{"compound": "tetragonal diplatinum silicide", "system": "Mn_Pt defect, sublattice concentration 1/16", "method": "r2SCAN", "unit-cell edge length a [Å]": 4.009, "c-axis lattice parameter [Å]": 5.669, "mean dopant–neighbour distance over the 10 closest atoms [Å]": 2.638, "relative change in volume per atom [%]": -1.690}
{"compound": "L21 MnCu₂Al", "measured": "ordered moment 3.7 μB (for Mn, 77 K, neutron diffraction)", "method": "r2SCAN", "density of states within about 0.2 eV of the Fermi energy [states/eV per atom]": 0.305, "mean Fermi speed [10⁵ m/s]": 8.466, "spin polarization P close to the Fermi level [%]": -9.19, "largest local magnetic moment (spin contribution) [Bohr magnetons]": 3.830}